First-principles data

At the PBE+D3(BJ) level, InSe [P63/mmc] shows a volume of 25 Å³/atom.
At the PBE level, trigonal ordered Si0.5Ge0.25Sn0.25 [P3m1, no. 156] (under biaxial strain of -1.2% in the (10-10) plane) shows a volume of 24 Å³/atom.
In experiments on Te (P3121), the volume is 34.00 Å³/atom (diffraction). At the PET-OMat-S (machine-learned potential) level, trigonal tellurium (remark: doubtful: it relaxed to a cell whose proportions differ from the given one's by over 8%) shows a volume of 35 Å³/atom.
At the r2SCAN level, TaTi3Si4 [Pmmm] shows a volume of 15 Å³/atom.
According to PBEsol, monoclinic ordered LiGa0.5Al0.5O2 [C2/m, no. 12] (under biaxial strain of +3% in the (010) plane) has a volume of 9 Å³/atom.
At the PBE level, monoclinic ordered Sc0.25Al0.25In0.5N [P2/m, no. 10] (under biaxial strain of +2% in the (001) plane) shows a volume of 12 Å³/atom.
According to GFN1-xTB (tight binding), monoclinic GaAl5P6 [Cm, no. 8] has a volume of 22 Å³/atom.
At the r2SCAN level, monoclinic ordered InGa0.5Al0.5O3 [Cm, no. 8] shows a volume of 12 Å³/atom.
As measured, LuTe (Fm-3m) has a volume of 26.48 Å³/atom (diffraction). According to PBE, NaCl-type lutetium monotelluride has a volume of 28 Å³/atom.
At the PET-OMAD-S (machine-learned potential) level, orthorhombic PtPdSi2 [Pmc21, no. 26] shows a volume of 15 Å³/atom.
According to PBEsol, tetragonal CPb3 [P-4m2, no. 115] has a volume of 27 Å³/atom.
According to SevenNet-l3i5 (machine-learned potential), hexagonal TaNb2C3 [P-6m2, no. 187] has a volume of 13 Å³/atom.
According to MACE-MPA-0 (machine-learned potential), Ba3PbS4 [Pm-3m] has a volume of 32 Å³/atom.
According to WC, Hf3ZrO8 [P2/m] (at 3 GPa) has a volume of 12 Å³/atom.
When Y (P63/mmc) is measured, the volume is 33.79 Å³/atom (diffraction). At the PET-OMAD-S (machine-learned potential) level, hcp yttrium [P63/mmc, no. 194] shows a volume of 31 Å³/atom.
Experiment gives BiFeO3 (R3c) a volume of 12.40 Å³/atom (10 K, diffraction). According to PBEsol, rhombohedral BiFeO3 (BFO) [R3c, no. 161] (↑↓↑↓ spin stacking of (0001) planes) has a volume of 12 Å³/atom.
According to PET-OMAD-S (machine-learned potential), orthorhombic W2MoO9 [Cmmm, no. 65] (under biaxial strain of +1.6% in the (001) plane) has a volume of 15 Å³/atom.
According to PBE, tetragonal Bi2TiAlO6 [P4/mmm, no. 123] has a volume of 12 Å³/atom.
At the PBE level, trigonal In2NAs [P3m1, no. 156] (under biaxial strain of -1.5% in the (0001) plane) shows a volume of 22 Å³/atom.
At the revPBE level, hexagonal PtAu [P-6m2, no. 187] (under biaxial strain of +0.75% in the (0001) plane) shows a volume of 17 Å³/atom.
According to SevenNet-0 (machine-learned potential), rhombohedral YLuO3 [R32, no. 155] has a volume of 14 Å³/atom.
According to PBE, hexagonal Ta4Ru2C3N3 [P-62m, no. 189] (under biaxial strain of -1.5% in the (10-10) plane) has a volume of 11 Å³/atom.
According to PET-OMat-S (machine-learned potential), trigonal Pb3HfZr2Se9 [P3m1, no. 156] has a volume of 30 Å³/atom.
At the PBE level, orthorhombic ordered Hf0.25Zr0.25Ti0.5O2 [C222, no. 21] (under biaxial strain of +1% in the (100) plane) shows a volume of 13 Å³/atom.
According to MACE-MPA-0 (machine-learned potential), trigonal InBP2 [P3m1, no. 156] (uniaxial strain ε = +2% along [0001]) has a volume of 18 Å³/atom.
At the PBE level, LiNbO3-type zinc metatitanate [R3c, no. 161] (uniaxial strain ε = +1% along [1-100]) shows a volume of 11 Å³/atom.
At the GFN1-xTB (tight binding) level, triclinic Sn2Ge5Si5 [P1, no. 1] shows a volume of 24 Å³/atom.
According to PBEsol, Ga3AlAs3Sb [Pm] has a volume of 24 Å³/atom.
According to PBEsol, trigonal Ga2AlPSb2 [P3m1, no. 156] (under biaxial strain of +0.75% in the (0001) plane) has a volume of 26 Å³/atom.
At the r2SCAN level, hexagonal HfRhGe [P-62m, no. 189] shows a volume of 16 Å³/atom.
According to PBEsol, rhombohedral ordered Sc0.75Ga0.25N [R-3m, no. 166] has a volume of 11 Å³/atom.
According to SevenNet-0 (machine-learned potential), rhombohedral ordered HTa0.5Nb0.5O3 [R32, no. 155] has a volume of 9 Å³/atom.